Computed values

Task: estimate the r2SCAN+rVV10 result for C18H10FeN6Ni (space group Pnnm, orthorhombic).
Answer: electron mass (along b) 1.3 m_e, electron mass (along c) 3.2 m_e and electron mass (along a) 4.2 m_e

Q: What does DFT-r2SCAN give for ZrPdAgIn (space group F-43m)?
A: The reflectance (450 nm) is 37 %, the reflectance (550 nm) is 40 %, the reflectance (633 nm) is 43 % and the reflectance (650 nm) is 46 %.

Q: What does r2SCAN+rVV10 shifted to the HSE06 gap give for BaZnSn2S6 (space group C2/c, monoclinic)?
A: The theoretical onset above band gap is 0.25 eV, the onset of direct absorption at 10 per μm is 3.00 eV, the direct absorption at 589 nm is 0.00 per μm and the efficiency of an ideal solar cell 0.5 μm thick by direct absorption is 12.2 %.

Task: estimate the DFT-r2SCAN result for Ca2YPd3 (space group Cmmm, orthorhombic).
Answer: elastic constant (C44) 24.7 GPa, elastic constant (C55) 24.9 GPa and elastic constant (C66) 30.4 GPa

Q: What does r2SCAN+rVV10 shifted to the HSE06 gap give for Rb6AtCl5 (space group C2/m, monoclinic)?
A: The refractive index at long wavelengths is 1.60, the electronic permittivity is 2.56, the refractive index at 589 nm is 1.62, the birefringence at long wavelengths is 0.002, the birefringence at 589 nm is 0.002 and the Abbe number is 37.

Task: estimate the r2SCAN+U result for Mg2MnO4 (space group P4122, tetragonal).
Answer: net moment 0.43 μB/atom

Task: estimate the r2SCAN+rVV10 result for Sr2Ca2As2O (space group I4/mmm, tetragonal).
Answer: hole mass (in the ab plane) 0.36 m_e and hole mass (along c) 8.7 m_e

Q: What does DFT-r2SCAN give for RbKCeF6 (space group P-31c)?
A: The theoretical band gap is 3.58 eV.

Q: What does DFT-r2SCAN give for Sc2HfRu3Si3 (space group Amm2, orthorhombic)?
A: The electrons per atom (filled shells, Si 3p) is 2.9 and the band centre from the Fermi level (filled shells, Si 3p) is -3.52 eV.

Task: estimate the DFT-HSE06 result for RaCmCl5 (space group C2/c, monoclinic).
Answer: theoretical least direct gap 5.43 eV and theoretical band gap with spin-orbit coupling 5.15 eV

Task: estimate the DFT-r2SCAN result for Fr3K(SeO3)2 (space group P-3m1).
Answer: nearest neighbours (Se–O) 1.70 Å, nearest neighbours (K–O) 2.78 Å and nearest neighbours (Fr–O) 3.21 Å

Q: What does r2SCAN+rVV10 give for C8H2Cl2O4Zn (space group P21/c, monoclinic)?
A: The mean Bader charge (Zn) is 1.44 e, the mean Bader charge (H) is 0.10 e, the mean Bader charge (C) is 0.48 e, the mean Bader charge (O) is -1.27 e and the mean Bader charge (Cl) is -0.20 e.

Q: What does r2SCAN+rVV10 give for CsTlRhCl6 (space group P312, trigonal)?
A: The energy above hull is 120 meV/atom, the cohesive energy is 3.09 eV/atom, the density is 3.61 g/cm³ and the formation energy with spin-orbit coupling is -1.206 eV/atom.

Task: estimate the DFT-r2SCAN result for LiSrGaN2 (space group C2/m, monoclinic).
Answer: electron density of states mass 0.26 m_e, effective density of conduction states at 300 K 3.4e+18 per cm³, distance to the next conduction band 1.04 eV, hole mass 2.0 m_e, hole density of states mass 3.0 m_e and effective density of valence states at 300 K 1.3e+20 per cm³

Q: What does r2SCAN+rVV10 give for InAl4Se7 (space group Pmn21, orthorhombic)?
A: The electrons per atom (filled shells, In 5s) is 1.4, the band centre from the valence band top (filled shells, In 5s) is -3.91 eV, the electrons per atom (filled shells, In 5p) is 1.3, the electrons per atom (filled shells, Al 3p) is 1.6, the electrons per atom (filled shells, Se 4p) is 4.6 and the band centre from the valence band top (filled shells, Se 4p) is -2.57 eV.

Q: What does DFT-r2SCAN give for TaIrZn2 (space group Pmmn, orthorhombic)?
A: The states at the Fermi level per eV per atom of its element (Ta 5d) is 0.56, the states at the Fermi level per eV per atom of its element (Ir 5d) is 0.26 and the states at the Fermi level per eV per atom of its element (Zn 3d) is 0.010.

Q: What does r2SCAN+rVV10 give for Ag2AlSbTe4 (space group I-4, tetragonal)?
A: The density is 5.44 g/cm³.

Task: estimate the r2SCAN+U result for MnAsO4 (space group Cc, monoclinic).
Answer: volume 11.2 Å³/atom
Experiment gives MnAsO4 (P21/c) a volume of 11.89 Å³/atom (293 K, diffraction).

Q: What does DFT-r2SCAN give for MgNiRh14 (space group P4/mmm, tetragonal)?
A: The nearest neighbours (Rh–Rh) is 2.65 Å, the nearest neighbours (Mg–Rh) is 2.68 Å and the nearest neighbours (Ni–Rh) is 2.68 Å.

Q: What does DFT-r2SCAN give for InPO4 (space group C2221)?
A: The mean electron mass is 0.51 m_e.

Q: What does DFT-r2SCAN give for Ta3Al3C (space group Fd-3m, cubic)?
A: The energy of formation is -0.46 eV/atom.

Q: What does r2SCAN+U give for Li3TiV3O8 (space group C2/m, monoclinic)?
A: The electron mass (at 2° from [10−1]) is 1.7 m_e, the electron mass (along b) is 1.7 m_e and the electron mass (at 22° from the normal to the ab plane) is 4.2 m_e.

Q: What does DFT-HSE06 give for Li3Y2AcS6 (space group C2/m)?
A: The theoretical least direct gap is 3.54 eV, the theoretical band gap with spin-orbit coupling is 3.06 eV and the theoretical least direct gap with spin-orbit coupling is 3.54 eV.

Q: What does DFT-r2SCAN give for LiTlCaF6 (space group P42nm)?
A: The electron mass (in the ab plane) is 0.89 m_e and the electron mass (along c) is 0.90 m_e.